DFT results

compound, space group, case, observed, theory, result
LuCoAl, Pnma, -, -, r²SCAN, heat of formation -0.40 eV per atom
Mn3Ni2PdAs3, I-4m2, -, -, r²SCAN, heat of formation -0.41 eV per atom
rhodium orthovanadate, I41md, -, -, r2SCAN+rVV10, ρ_calc 6.00 g cm⁻³; E_compound − E_competing phases -30 meV/atom; crystal binding energy relative to isolated atoms 5.58 eV per atom
tetragonal TlInSe2, I4/mcm, -, volume = 27.77 Å³/atom (diffraction), r²SCAN, cell volume per atom 28.9 Å^3/atom
caesium tetraiodoaluminate, P21/c, -, -, HSEsol, calculated Eg (direct) 4.74 eV; ρ_calc 3.80 g cm⁻³; E_compound − E_competing phases -97 meV/atom
Zr5Sb3, P63/mcm, no spin, -, r2SCAN+rVV10, heat of formation -0.79 eV per atom
MgV2F6, P21, -, -, r2SCAN+U, heat of formation -3.25 eV per atom
Na3LaO3, Pm-3m, -, -, r²SCAN, heat of formation -2.21 eV per atom
CaBi3O4Br3, I4mm, -, -, r2SCAN+rVV10, heat of formation -1.66 eV per atom
KCuVSe3, Cmcm, -, -, r²SCAN, heat of formation -0.88 eV per atom
ThRhIn, Pnma, -, -, r²SCAN, shear modulus G 32 GPa; Young's modulus (Y) 87 GPa
Sc4Be3Ge4, P-6m2, -, -, r²SCAN, magnetic moment 0.00 μB/atom
La6Al2As7, R-3, -, -, GGA-PBE, magnetic moment 0.00 μB/atom
Pa, Fm-3m, -, "Pa (I4/mmm): cohesive energy = 569 kJ/mol (0 K); Pa (bct, I4/mmm): density = 15.4 g/cm³", r²SCAN, ρ_calc 15.28 g cm⁻³; E_compound − E_competing phases 32 meV/atom; crystal binding energy relative to isolated atoms 6.34 eV per atom; density of states at the Fermi level 1.51 per eV per atom
Y3MnTe6, R3, -, -, GGA-PBE, heat of formation -1.01 eV per atom
NaLi2AlH6, P-3, -, -, GGA-PBEsol, magnetic moment 0.00 μB/atom
CaFeO2Br, C2/m, -, -, r2SCAN+U, heat of formation -2.24 eV per atom
BaNiO2, I-42d, -, -, r2SCAN+U, ρ_calc 6.16 g cm⁻³; E_compound − E_competing phases 167 meV/atom
NiHfS2, Pnma, -, -, r²SCAN, ρ_calc 7.45 g cm⁻³; E_compound − E_competing phases 43 meV/atom; crystal binding energy relative to isolated atoms 5.54 eV per atom
CsCuCl2, Immm, no spin, -, r²SCAN, cell volume per atom 29.4 Å^3/atom
Ca6Y2O9, P-31m, -, -, r²SCAN, cell volume per atom 14.5 Å^3/atom
cobalt metagermanate, Fddd, -, -, r2SCAN+U, magnetic moment 0.00 μB/atom
Cs2V2HF5, P4/mmm, -, -, r2SCAN+U, maximum atomic magnetic moment μ_max 2.19 Bohr magnetons; saturation magnetisation μ_0M_s 0.00 T; energy of the lowest non-ferromagnetic order relative to the ferromagnetic state -32 meV per magnetic atom
Ba2LaSc2NbO9, P321, no spin, -, r²SCAN, cell volume per atom 13.8 Å^3/atom